{"compound": "ZnAlAsSe", "space_group": "R3m", "method": "DD-RSH-CAM", "calculated minimum direct band gap [eV]": 2.733}
{"compound": "15R-carborundum", "system": "+1.6% [11-20] uniaxial strain", "method": "AM05", "calculated minimum direct band gap [eV]": 3.116, "experiment": "unstrained SiC (cubic, F-43m): smallest direct gap 6.0 eV (300 K)"}
{"compound": "HgO2Zn", "space_group": "#15", "system": "-4.5% equibiaxial strain in (001)", "method": "HSE06 hybrid DFT", "calculated minimum direct band gap [eV]": 2.278}
{"compound": "AsIn4PSb2", "space_group": "#8", "system": "shear strain of +3.6% between the [010] and [100] directions", "method": "r²SCAN0", "remark": "doubtful: the step to a band edge, which was taken from another method's bands, may not hold here", "calculated minimum direct band gap [eV]": 1.182}
{"compound": "Cl3H3S3TiZr2", "space_group": "#8", "method": "rev-vdW-DF2", "calculated minimum direct band gap [eV]": 1.640}
{"compound": "In3AlP4", "space_group": "I-42m", "method": "HISS+SOC", "calculated minimum direct band gap [eV]": 2.366, "experiment": "In3AlP4 (alloy, P63mc): band gap 2.05 eV (nanostructure, 300 K, cathodoluminescence)"}
{"compound": "Br2NbTe2", "space_group": "#2", "system": "lattice fixed to that of NbSe2Br2", "method": "rVV10", "calculated minimum direct band gap [eV]": 0.202}
{"compound": "CaMg2P2", "space_group": "#164", "system": "-3.6% [0001] uniaxial strain", "method": "PBEsol+D3(BJ)", "calculated minimum direct band gap [eV]": 2.145}
{"compound": "HgSSeZn", "space_group": "#9", "method": "TASK", "calculated minimum direct band gap [eV]": 1.403}
{"compound": "GaN6Sc4Y", "space_group": "#164", "method": "r²SCAN0", "calculated minimum direct band gap [eV]": 3.189}
{"compound": "lanthanum yttriate (LaYO3)", "space_group": "#74", "method": "GW (G0W0 from HSE06)", "calculated minimum direct band gap [eV]": 5.603}
{"compound": "diphosphorus pentaselenide (P2Se5)", "space_group": "#43", "method": "GW (G0W0 from r²SCAN)", "calculated minimum direct band gap [eV]": 2.528}
{"compound": "Br4I2InNaSr2", "space_group": "#1", "system": "at p = 1 GPa", "method": "DFT (PBEsol)", "calculated minimum direct band gap [eV]": 3.137}
{"compound": "GaInLi2Se4", "space_group": "#82", "system": "at p = 3 GPa", "method": "HSE06 hybrid DFT", "calculated minimum direct band gap [eV]": 3.049}
{"compound": "zincblende magnesium selenide", "space_group": "#216", "system": "-2.25% equibiaxial strain in (110)", "method": "MS1", "calculated minimum direct band gap [eV]": 3.478, "experiment": "unstrained MgSe (zinc blende, F-43m): band gap 4.05 eV (300 K)"}
{"compound": "Al3AsSb2", "space_group": "#44", "system": "at p = 1.5 GPa", "method": "PBE0", "calculated minimum direct band gap [eV]": 2.445}
{"compound": "Cu2Na2SSe", "space_group": "#38", "method": "HISS+SOC", "calculated minimum direct band gap [eV]": 2.448}
{"compound": "AlIn4P5", "space_group": "#119", "method": "LC-ωPBE", "calculated minimum direct band gap [eV]": 6.392, "experiment": "Al0.2In0.8P (P63mc): band gap 1.8 eV (nanostructure, 300 K, broad cathodoluminescence peak assigned to the shell)"}
{"compound": "silver lanthanum double molybdate (LaAgMo2O8)", "space_group": "#82", "system": "(001) in-plane biaxial strain of +3%, no out-of-plane cell relaxation", "method": "DD-RSH-CAM", "calculated minimum direct band gap [eV]": 5.813}
{"compound": "tellurium(IV) oxide (TeO2)", "space_group": "#43", "method": "SOGGA", "calculated minimum direct band gap [eV]": 3.616, "experiment": "TeO2 (alpha-TeO2 (paratellurite), P41212): smallest direct gap 3.79 eV (powder, diffuse reflectance spectroscopy)"}
{"compound": "Mg3HgO4", "space_group": "Pmmm", "method": "SCAN0", "calculated minimum direct band gap [eV]": 3.785}
{"compound": "BaTiF6", "space_group": "R-3m", "system": "+2.4% uniaxial strain along [11-20], other dimensions held", "method": "GW (G0W0 from r²SCAN)", "calculated minimum direct band gap [eV]": 8.696}
{"compound": "spinel CdIn2O4", "space_group": "Fd-3m", "method": "rev-vdW-DF2", "calculated minimum direct band gap [eV]": 0.874}
{"compound": "silver aluminum diselenide (AgAlSe2)", "space_group": "#115", "system": "+1.2% equibiaxial strain in (001)", "method": "DFT-LDA", "calculated minimum direct band gap [eV]": 0.738, "experiment": "unstrained AgAlSe2 (I-42d): band gap 2.7 eV (powder, diffuse reflectance)"}
{"compound": "CsRbOsO2F4", "space_group": "Cm", "method": "SOGGA11", "calculated minimum direct band gap [eV]": 1.453}
{"compound": "monoclinic hafnium molybdate", "space_group": "#15", "system": "-2% equibiaxial strain in (001)", "method": "HSE06 hybrid DFT", "calculated minimum direct band gap [eV]": 4.544, "strain energy [meV/atom]": 6.758, "average of the two in-plane principal stresses (tension taken as positive) [GPa]": -4.420}
{"compound": "BaSrHgP2", "space_group": "Cmc21", "method": "MS-B86bl", "calculated minimum direct band gap [eV]": 0.654}
{"compound": "Cd4HgSSe4", "space_group": "#160", "system": "-0.8% equibiaxial strain in (0001)", "method": "DFT-LDA", "remark": "doubtful: the gap is so narrow that the bands may be crossed or inverted", "calculated minimum direct band gap [eV]": 0.135}
{"compound": "Ga3InO8Zn2", "space_group": "#166", "method": "HSE06 hybrid DFT", "calculated minimum direct band gap [eV]": 3.852}
{"compound": "CdZnGeSe4", "space_group": "I-4", "system": "-2.4% uniaxial strain along [100]", "method": "rSCAN", "calculated minimum direct band gap [eV]": 1.272}
{"compound": "tungsten telluride (WTe2)", "space_group": "#187", "method": "HSE06 hybrid DFT", "calculated minimum direct band gap [eV]": 1.389}
{"compound": "Ca3GeO", "space_group": "#74", "system": "+0.75% equibiaxial strain in (001)", "method": "HSE03", "calculated minimum direct band gap [eV]": 0.473, "experiment": "unstrained Ca3GeO (Imma): band gap 0.8 eV (powder, diffuse reflectance)"}